Relaxed structures from a DFT study of Bi on Se's site in Sb2Se3 (Pnma)

They can include metastable forms and reference structures, such as a clean host or a free molecule. Learned potentials proposed many of the starting structures, and made any amorphous part.

A periodic cell (BiSb24Se35, charge +1), relaxed in r2SCAN+rVV10 with forces of up to 0.10 eV/Å left:
60
Lattice="0 0 -11.609 0 -11.9659 0 -12.0115 0 0" pbc="T T T"
Sb -4.221 -8.877 -11.144
Sb -4.188 -4.901 -11.14
Sb -4.261 -0.947 -11.134
Se -10.439 -9.043 -11.021
Se -10.476 -5.071 -10.99
Se -10.49 -1.096 -10.992
Se -6.671 -5.023 -10.124
Se -6.586 -8.921 -10.031
Se -6.613 -0.904 -9.977
Sb -11.666 -11.028 -9.717
Sb -11.682 -7.066 -9.684
Sb -11.707 -3.072 -9.659
Se -3.454 -10.921 -9.296
Se -3.427 -6.917 -9.304
Se -3.513 -2.973 -9.267
Se -9.534 -11.01 -8.062
Se -9.533 -7.022 -8.063
Se -9.55 -3.041 -8.061
Sb -5.708 -10.886 -8.017
Sb -5.634 -6.886 -7.819
Sb -5.692 -2.907 -7.696
Se -0.753 -9.006 -7.335
Se -0.684 -5.026 -7.29
Se -0.734 -1.027 -7.34
Se -4.437 -8.863 -6.486
Se -4.647 -0.886 -6.367
Sb -10.386 -8.986 -6.311
Sb -10.316 -5.024 -6.259
Se -4.489 -4.899 -6.348
Sb -10.376 -1.069 -6.294
Sb -1.82 -11.004 -5.404
Sb -1.776 -7.01 -5.362
Sb -1.8 -3.041 -5.38
Se -7.533 -6.9 -5.15
Se -7.586 -2.977 -5.115
Bi -7.931 -10.795 -4.917
Se -11.465 -11.012 -4.343
Se -11.399 -7.026 -4.31
Se -11.419 -3.024 -4.33
Sb -5.991 -8.786 -4.129
Sb -6.31 -4.934 -3.873
Sb -6.279 -1.048 -3.77
Se -2.519 -9.009 -3.556
Se -2.554 -1.026 -3.565
Se -2.529 -5.01 -3.543
Se -8.516 -9.338 -2.602
Se -8.478 -4.934 -2.164
Se -8.511 -1.054 -2.189
Sb -0.344 -8.997 -1.998
Sb -0.361 -4.993 -2.003
Sb -0.398 -1.012 -2.014
Se -5.291 -10.952 -1.448
Se -5.263 -6.913 -1.414
Se -5.328 -2.956 -1.345
Sb -7.739 -10.965 -0.581
Se -1.554 -10.972 -0.622
Se -1.531 -6.986 -0.63
Se -1.562 -3.006 -0.624
Sb -7.758 -2.968 -0.406
Sb -7.601 -6.802 -0.327

A periodic cell (BiSb24Se35, charge +1), relaxed in r2SCAN+rVV10:
60
Lattice="0 0 -11.609 0 -11.9659 0 -12.0115 0 0" pbc="T T T"
Sb -4.187 -8.872 -11.243
Sb -4.25 -1.024 -11.152
Se -10.461 -9.007 -11.018
Se -10.487 -5.033 -10.993
Sb -4.232 -4.962 -11.007
Se -10.53 -1.057 -10.991
Se -6.58 -8.892 -10.176
Se -6.639 -0.954 -10.059
Se -6.651 -4.99 -9.961
Sb -11.692 -11.001 -9.659
Sb -11.665 -7.027 -9.659
Sb -11.717 -3.034 -9.649
Se -3.341 -10.954 -9.43
Se -3.431 -6.976 -9.298
Se -3.521 -2.882 -9.181
Sb -5.589 -10.683 -8.155
Se -9.532 -10.983 -8.114
Se -9.501 -7.001 -8.069
Se -9.53 -3.016 -8.08
Sb -5.811 -2.953 -7.816
Sb -5.626 -6.908 -7.713
Se -0.677 -0.992 -7.38
Se -0.634 -8.988 -7.293
Se -0.646 -4.991 -7.297
Se -4.386 -8.901 -6.487
Se -4.521 -4.891 -6.39
Sb -10.263 -8.954 -6.283
Sb -10.326 -1.04 -6.327
Se -4.967 -0.647 -6.32
Sb -10.278 -5.004 -6.241
Bi -7.316 -11.301 -5.422
Sb -1.731 -6.98 -5.4
Sb -1.78 -3.012 -5.386
Sb -1.758 -10.952 -5.342
Se -7.495 -7.065 -5.192
Se -7.592 -3.103 -5.077
Se -11.401 -2.995 -4.367
Se -11.388 -10.994 -4.297
Se -11.353 -6.988 -4.347
Sb -6.151 -8.993 -3.852
Sb -6.337 -5.078 -3.892
Se -2.474 -8.961 -3.567
Se -2.503 -4.979 -3.58
Se -2.563 -1.004 -3.569
Sb -6.381 -1.296 -3.469
Se -8.413 -9.006 -2.34
Se -8.521 -4.998 -2.239
Se -8.594 -1.038 -2.11
Sb -0.296 -8.95 -1.998
Sb -0.361 -4.945 -1.978
Sb -0.399 -0.978 -2.016
Se -5.327 -10.983 -1.48
Se -5.274 -6.877 -1.399
Se -5.375 -3.086 -1.315
Se -1.533 -10.918 -0.675
Se -1.529 -6.948 -0.646
Se -1.585 -2.973 -0.623
Sb -7.738 -6.974 -0.539
Sb -7.714 -10.925 -0.419
Sb -7.777 -3.07 -0.306

A periodic cell (BiSb24Se35, charge +1), relaxed in HSE06:
60
Lattice="0 0 -11.609 0 -11.9659 0 -12.0115 0 0" pbc="T T T"
Sb -4.236 -8.902 -11.172
Sb -4.192 -4.926 -11.188
Sb -4.235 -0.957 -11.212
Se -10.475 -5.032 -10.966
Se -10.443 -1.051 -10.971
Se -10.46 -8.991 -10.942
Se -6.616 -4.858 -10.158
Se -6.562 -0.986 -10.088
Se -6.543 -8.947 -9.988
Sb -11.624 -11.01 -9.686
Sb -11.659 -3.023 -9.67
Sb -11.67 -7.007 -9.635
Se -3.431 -2.968 -9.358
Se -3.445 -10.965 -9.345
Se -3.507 -6.901 -9.323
Sb -5.671 -10.863 -8.076
Se -9.528 -10.993 -7.998
Se -9.559 -6.99 -8.014
Se -9.559 -3.018 -8.04
Sb -5.596 -3.022 -7.899
Sb -5.613 -6.96 -7.748
Se -0.694 -8.97 -7.295
Se -0.672 -4.971 -7.263
Se -0.757 -0.994 -7.324
Se -4.485 -0.993 -6.502
Se -4.603 -8.978 -6.422
Se -4.482 -4.956 -6.382
Sb -10.361 -8.966 -6.258
Sb -10.412 -1.06 -6.322
Sb -10.323 -5.018 -6.249
Sb -1.78 -10.92 -5.376
Sb -1.768 -6.929 -5.379
Sb -1.761 -2.966 -5.347
Se -7.576 -7.077 -5.116
Se -7.551 -3.166 -5.148
Bi -7.977 -11.332 -4.681
Se -11.445 -10.966 -4.319
Se -11.419 -6.978 -4.338
Se -11.421 -2.99 -4.296
Sb -5.894 -1.34 -4.292
Sb -6.319 -5.121 -3.919
Sb -6.326 -9.002 -3.743
Se -2.529 -8.949 -3.573
Se -2.505 -4.975 -3.557
Se -2.492 -0.958 -3.558
Se -8.603 -0.643 -2.36
Se -8.483 -8.897 -2.16
Se -8.427 -5.017 -2.183
Sb -0.406 -8.938 -2.01
Sb -0.379 -4.954 -2.002
Sb -0.34 -0.958 -2.025
Se -5.336 -10.912 -1.399
Se -5.329 -6.966 -1.357
Se -5.241 -2.988 -1.444
Se -1.493 -10.933 -0.615
Se -1.529 -6.94 -0.623
Se -1.503 -2.955 -0.639
Sb -7.75 -10.933 -0.475
Sb -7.743 -6.941 -0.446
Sb -7.566 -3.085 -0.398

A periodic cell (BiSb24Se35, net moment 1 μB), relaxed in HSE06:
60
Lattice="0 0 -11.609 0 -11.9659 0 -12.0115 0 0" pbc="T T T"
Sb -4.242 -8.944 -11.151
Sb -4.25 -4.966 -11.123
Sb -4.248 -1 -11.143
Se -10.508 -9.014 -10.99
Se -10.509 -5.027 -10.992
Se -10.517 -1.04 -10.988
Se -6.582 -8.988 -10.066
Se -6.593 -4.985 -10.022
Se -6.584 -0.975 -10.049
Sb -11.708 -11.005 -9.683
Sb -11.668 -7.015 -9.654
Sb -11.681 -3.031 -9.657
Se -3.428 -10.964 -9.369
Se -3.445 -6.976 -9.332
Se -3.448 -2.974 -9.32
Se -9.593 -10.985 -8.084
Se -9.547 -6.99 -8.064
Se -9.558 -3.016 -8.071
Sb -5.57 -10.929 -7.851
Sb -5.576 -6.947 -7.789
Sb -5.59 -2.97 -7.79
Se -0.708 -8.966 -7.321
Se -0.657 -4.988 -7.299
Se -0.711 -1.004 -7.333
Se -4.462 -8.951 -6.421
Se -4.474 -4.957 -6.393
Se -4.514 -0.951 -6.394
Sb -10.357 -8.982 -6.305
Sb -10.307 -5.006 -6.284
Sb -10.365 -1.033 -6.317
Sb -1.772 -10.944 -5.399
Sb -1.754 -6.953 -5.393
Sb -1.764 -2.982 -5.386
Bi -7.761 -10.999 -5.215
Se -7.536 -6.986 -5.134
Se -7.567 -3.071 -5.144
Se -11.406 -10.974 -4.388
Se -11.399 -6.989 -4.365
Se -11.407 -2.989 -4.367
Sb -6.28 -8.907 -3.799
Sb -6.392 -5.017 -3.829
Sb -6.327 -1.148 -3.807
Se -2.491 -8.962 -3.603
Se -2.506 -4.974 -3.59
Se -2.497 -0.984 -3.604
Se -8.424 -8.967 -2.194
Se -8.483 -4.994 -2.156
Se -8.452 -1.029 -2.179
Sb -0.371 -8.943 -2.029
Sb -0.376 -4.955 -2.033
Sb -0.375 -0.971 -2.035
Se -5.32 -10.972 -1.439
Se -5.329 -6.937 -1.369
Se -5.334 -3.025 -1.361
Se -1.534 -10.935 -0.682
Se -1.529 -6.949 -0.679
Se -1.533 -2.958 -0.681
Sb -7.683 -10.983 -0.429
Sb -7.698 -6.98 -0.38
Sb -7.703 -3.026 -0.375

A periodic cell (BiSb24Se35, charge -1), relaxed in HSE06:
60
Lattice="0 0 -11.609 0 -11.9659 0 -12.0115 0 0" pbc="T T T"
Sb -4.276 -4.964 -11.18
Sb -4.203 -9.018 -11.059
Sb -4.203 -0.916 -11.053
Se -10.532 -9.016 -10.998
Se -10.517 -5.025 -10.999
Se -10.543 -1.032 -10.993
Se -6.587 -8.996 -10.052
Se -6.59 -0.983 -10.057
Se -6.564 -4.976 -9.994
Sb -11.789 -11.003 -9.711
Sb -11.677 -7.011 -9.661
Sb -11.686 -3.035 -9.659
Se -3.343 -10.963 -9.366
Se -3.42 -6.989 -9.332
Se -3.428 -2.959 -9.326
Se -9.642 -10.984 -8.11
Se -9.548 -6.995 -8.089
Se -9.555 -3.011 -8.092
Sb -5.55 -6.95 -7.799
Sb -5.561 -2.977 -7.801
Sb -5.723 -10.936 -7.596
Se -0.723 -0.999 -7.352
Se -0.717 -8.964 -7.338
Se -0.653 -4.986 -7.322
Se -4.451 -8.935 -6.379
Se -4.464 -4.957 -6.397
Se -4.464 -0.97 -6.382
Sb -10.352 -9.009 -6.315
Sb -10.302 -5.014 -6.303
Sb -10.363 -1.017 -6.328
Sb -1.767 -10.938 -5.43
Sb -1.75 -6.961 -5.402
Sb -1.755 -2.971 -5.392
Bi -7.739 -11.001 -5.284
Se -7.568 -6.988 -5.142
Se -7.574 -3.07 -5.147
Se -11.389 -10.973 -4.425
Se -11.391 -6.973 -4.385
Se -11.396 -3.002 -4.383
Sb -6.349 -8.911 -3.79
Sb -6.442 -5.023 -3.776
Sb -6.343 -1.133 -3.831
Se -2.466 -8.96 -3.613
Se -2.493 -4.97 -3.6
Se -2.471 -0.977 -3.614
Se -8.453 -1.029 -2.174
Se -8.455 -8.957 -2.149
Se -8.519 -5 -2.139
Sb -0.337 -0.975 -2.051
Sb -0.329 -8.924 -2.049
Sb -0.366 -4.949 -2.035
Se -5.321 -10.969 -1.433
Se -5.345 -6.936 -1.364
Se -5.347 -3.037 -1.381
Se -1.499 -10.927 -0.734
Se -1.525 -6.95 -0.705
Se -1.53 -2.945 -0.704
Sb -7.665 -11.005 -0.404
Sb -7.701 -3.005 -0.375
Sb -7.689 -7.029 -0.339

A periodic cell (BiSb24Se35, charge +1), relaxed in DD-RSH-CAM:
60
Lattice="0 0 -11.609 0 -11.9659 0 -12.0115 0 0" pbc="T T T"
Sb -4.231 -8.901 -11.173
Sb -4.19 -4.929 -11.189
Sb -4.228 -0.96 -11.212
Se -10.475 -5.037 -10.973
Se -10.442 -1.055 -10.979
Se -10.459 -8.992 -10.949
Se -6.62 -4.86 -10.15
Se -6.565 -0.986 -10.081
Se -6.55 -8.943 -9.983
Sb -11.633 -11.011 -9.69
Sb -11.67 -3.026 -9.673
Sb -11.684 -7.008 -9.636
Se -3.427 -2.97 -9.355
Se -3.442 -10.962 -9.343
Se -3.5 -6.903 -9.317
Sb -5.676 -10.87 -8.077
Se -9.519 -10.992 -8.001
Se -9.553 -6.989 -8.021
Se -9.551 -3.018 -8.047
Sb -5.605 -3.022 -7.902
Sb -5.621 -6.963 -7.745
Se -0.699 -8.97 -7.299
Se -0.674 -4.97 -7.265
Se -0.764 -0.993 -7.33
Se -4.479 -0.991 -6.501
Se -4.601 -8.982 -6.414
Se -4.478 -4.956 -6.375
Sb -10.356 -8.965 -6.26
Sb -10.315 -5.016 -6.251
Sb -10.409 -1.06 -6.325
Sb -1.788 -10.921 -5.378
Sb -1.773 -6.93 -5.378
Sb -1.768 -2.966 -5.346
Se -7.549 -3.164 -5.155
Se -7.574 -7.079 -5.124
Bi -7.986 -11.333 -4.685
Se -11.442 -10.965 -4.317
Se -11.414 -6.979 -4.333
Se -11.416 -2.989 -4.292
Sb -5.889 -1.34 -4.282
Sb -6.312 -5.119 -3.925
Sb -6.313 -9.002 -3.746
Se -2.533 -8.948 -3.567
Se -2.496 -0.956 -3.551
Se -2.509 -4.974 -3.55
Se -8.614 -0.652 -2.352
Se -8.488 -8.896 -2.169
Se -8.437 -5.011 -2.189
Sb -0.394 -8.937 -2.009
Sb -0.366 -4.953 -2.002
Sb -0.327 -0.958 -2.024
Se -5.334 -10.913 -1.403
Se -5.326 -6.964 -1.365
Se -5.24 -2.989 -1.447
Se -1.494 -10.932 -0.607
Se -1.529 -6.939 -0.616
Se -1.503 -2.954 -0.632
Sb -7.755 -10.928 -0.469
Sb -7.748 -6.938 -0.445
Sb -7.576 -3.077 -0.404

A periodic cell (BiSb24Se35, net moment 1 μB), relaxed in DD-RSH-CAM:
60
Lattice="0 0 -11.609 0 -11.9659 0 -12.0115 0 0" pbc="T T T"
Sb -4.236 -8.945 -11.153
Sb -4.243 -4.966 -11.125
Sb -4.241 -1.001 -11.145
Se -10.504 -9.016 -10.998
Se -10.507 -5.029 -11
Se -10.514 -1.041 -10.996
Se -6.582 -8.987 -10.056
Se -6.594 -4.986 -10.012
Se -6.585 -0.975 -10.037
Sb -11.721 -11.006 -9.694
Sb -11.679 -7.017 -9.664
Sb -11.692 -3.032 -9.668
Se -3.422 -10.963 -9.363
Se -3.443 -6.976 -9.323
Se -3.446 -2.975 -9.311
Se -9.597 -10.985 -8.091
Se -9.549 -6.99 -8.071
Se -9.56 -3.017 -8.078
Sb -5.581 -10.929 -7.843
Sb -5.586 -6.945 -7.78
Sb -5.6 -2.971 -7.781
Se -0.708 -8.966 -7.334
Se -0.655 -4.988 -7.31
Se -0.713 -1.004 -7.345
Se -4.458 -8.949 -6.414
Se -4.469 -4.956 -6.383
Se -4.512 -0.95 -6.384
Sb -10.352 -8.981 -6.301
Sb -10.3 -5.006 -6.279
Sb -10.361 -1.033 -6.313
Sb -1.777 -10.945 -5.404
Sb -1.758 -6.954 -5.398
Sb -1.769 -2.982 -5.391
Bi -7.769 -10.997 -5.224
Se -7.569 -3.071 -5.152
Se -7.54 -6.989 -5.142
Se -11.405 -10.974 -4.378
Se -11.399 -6.989 -4.354
Se -11.408 -2.989 -4.355
Sb -6.265 -8.905 -3.805
Sb -6.384 -5.018 -3.839
Sb -6.316 -1.15 -3.812
Se -2.487 -8.963 -3.597
Se -2.501 -4.974 -3.583
Se -2.493 -0.983 -3.597
Se -8.428 -8.969 -2.206
Se -8.487 -4.992 -2.164
Se -8.457 -1.027 -2.188
Sb -0.359 -8.941 -2.019
Sb -0.364 -4.954 -2.022
Sb -0.363 -0.97 -2.025
Se -5.32 -10.973 -1.448
Se -5.329 -6.936 -1.377
Se -5.334 -3.026 -1.37
Se -1.538 -10.933 -0.676
Se -1.531 -6.947 -0.67
Se -1.536 -2.956 -0.673
Sb -7.689 -10.982 -0.427
Sb -7.705 -6.981 -0.38
Sb -7.709 -3.024 -0.373

A periodic cell (BiSb24Se35, charge -1), relaxed in DD-RSH-CAM:
60
Lattice="0 0 -11.609 0 -11.9659 0 -12.0115 0 0" pbc="T T T"
Sb -4.263 -4.964 -11.172
Sb -4.198 -9.008 -11.073
Sb -4.199 -0.928 -11.064
Se -10.533 -9.021 -11.008
Se -10.519 -5.028 -11.008
Se -10.546 -1.028 -11.003
Se -6.581 -9 -10.035
Se -6.564 -4.975 -9.985
Se -6.586 -0.979 -10.04
Sb -11.812 -11.003 -9.713
Sb -11.688 -7.015 -9.668
Sb -11.698 -3.034 -9.667
Se -3.342 -10.964 -9.362
Se -3.424 -6.987 -9.322
Se -3.43 -2.962 -9.315
Se -9.638 -10.983 -8.124
Se -9.545 -6.995 -8.096
Se -9.556 -3.012 -8.098
Sb -5.565 -6.948 -7.785
Sb -5.575 -2.979 -7.788
Sb -5.717 -10.936 -7.613
Se -0.734 -1.004 -7.36
Se -0.727 -8.96 -7.346
Se -0.653 -4.985 -7.332
Se -4.446 -8.933 -6.379
Se -4.461 -4.957 -6.385
Se -4.463 -0.971 -6.376
Sb -10.35 -9.012 -6.321
Sb -10.296 -5.015 -6.301
Sb -10.364 -1.012 -6.334
Sb -1.772 -10.939 -5.429
Sb -1.754 -6.959 -5.401
Sb -1.761 -2.974 -5.389
Bi -7.748 -11 -5.298
Se -7.574 -3.072 -5.155
Se -7.566 -6.991 -5.15
Se -11.385 -10.974 -4.416
Se -11.386 -6.976 -4.374
Se -11.392 -2.999 -4.374
Sb -6.33 -8.911 -3.798
Sb -6.429 -5.026 -3.79
Sb -6.33 -1.135 -3.842
Se -2.463 -8.957 -3.608
Se -2.495 -4.971 -3.589
Se -2.469 -0.978 -3.608
Se -8.452 -8.957 -2.158
Se -8.452 -1.026 -2.182
Se -8.512 -5.001 -2.144
Sb -0.314 -8.923 -2.039
Sb -0.354 -4.947 -2.028
Sb -0.323 -0.973 -2.043
Se -5.325 -10.969 -1.441
Se -5.35 -6.935 -1.371
Se -5.354 -3.037 -1.388
Se -1.496 -10.926 -0.723
Se -1.524 -6.949 -0.694
Se -1.53 -2.943 -0.694
Sb -7.676 -11.002 -0.401
Sb -7.712 -3.003 -0.367
Sb -7.699 -7.026 -0.332
